First-principles data

## Hf2RuAl3 [R-3m]
HISS results
volume: 17 Å³/atom

## ordered Ge0.4375Sn0.5625 [P3m1]
r2SCAN results
volume: 30 Å³/atom

## Hf3MoRu2 [P4/mmm]
WC results
volume: 17 Å³/atom

## Ti2NiAl3 [P3m1]
PBEsol results
volume: 15 Å³/atom

## K4SeSO6 [P3m1], -3% biaxial strain in the (0001) plane
LDA results
volume: 16 Å³/atom

## FeNiPd2P2 [P-4m2]
HSE06 results
volume: 12 Å³/atom

## NbIr3 [Pm-3m]
HSE06 results
volume: 15 Å³/atom
measured: volume 14.72 Å³/atom (diffraction)

## MoRu [P4/nmm]
HSE06 results
volume: 15 Å³/atom